First-principles data

Calculations on the (110) surface of Li2SiO3 [Cmc21] (4.7 Å film) with HSE06@PBE yield a computed direct gap Eg,dir of 5.445 eV.

With hybrid DFT (HSE06), we obtain for the (010) surface of Y2Zr2O7 [C2/m] (9.4 Å film) a computed direct gap Eg,dir of 5.234 eV.

With DFT (LDA), we obtain for a slab cut parallel to the (001) plane of titania (TiO2) (thickness of about 7 Å, with substitution of the outermost Ti by Ta) a computed direct gap Eg,dir of 0.286 eV.

With hybrid DFT (HSE06), we obtain for In3NP2 [Imm2] a computed direct gap Eg,dir of 0.241 eV.

With DFT (r2SCAN), we obtain for the (100) face of famatinite-type In0.25Ga0.75N (9.3 Å thick film) a computed direct gap Eg,dir of 1.016 eV. In experiments on In0.25Ga0.75N (alloy, P63mc), the band gap is 2.55 eV (film, 105 nm, 295 K, optical transmission).

With GW (G0W0@r2SCAN), we obtain for ordered SnTe0.25S1.75 [P3m1] a computed direct gap Eg,dir of 1.822 eV.

With vdW-DF-cx, we obtain for the (010) face of CdZnSSe [Pm] (14.1 Å thick film) a computed direct gap Eg,dir of 1.735 eV. Measurements on Cd0.5Zn0.5S0.5Se0.5 (wurtzite, P63mc) find a band gap of 2.43 eV (film, 300 K, optical transmission).

With hybrid DFT (HSE06), we obtain for MgHg2S3 [Cmc21] a computed direct gap Eg,dir of 1.713 eV.

With DFT (r2SCAN), we obtain for monocalcium aluminate (CaAl2O4) [P2_1/m] a computed direct gap Eg,dir of 5.858 eV.

With HSE12+SOC, we obtain for the (10-10) face of lead(II) selenide (PbSe) [P6_3/mmc] (10.9 Å thick film) a computed direct gap Eg,dir of 0.551 eV. As measured, bulk PbSe (rocksalt, Fm-3m) has a smallest direct gap of 0.29 eV (300 K, direct).

Calculations on the (110) face of lithium magnesium nitride (LiMgN) [F-43m] (7.0 Å thick film) with DFT (LDA) yield a computed direct gap Eg,dir of 1.371 eV. When bulk LiMgN (alloy, Fm-3m) is measured, the band gap is 3.2 eV (photoacoustic spectroscopy).

Calculations on CdAlCl4 [P-1] with HSE06+D3 yield a computed direct gap Eg,dir of 4.045 eV.

Calculations on Cd2HgO3 [R-3m] with DFT (r2SCAN) yield a computed direct gap Eg,dir of 0.631 eV.

Calculations on the (110) face of Ag2PbBr4 [C2/m] (8.5 Å thick film) with hybrid DFT (HSE06) yield a computed direct gap Eg,dir of 3.873 eV.

Calculations on CeRu4Sn6 [I-42m] with HISS yield a computed direct gap Eg,dir of 0.414 eV.

With hybrid DFT (HSE06), we obtain for the (010) surface of K2AgAuS2 [C2/m] (9.5 Å film) a computed direct gap Eg,dir of 2.974 eV.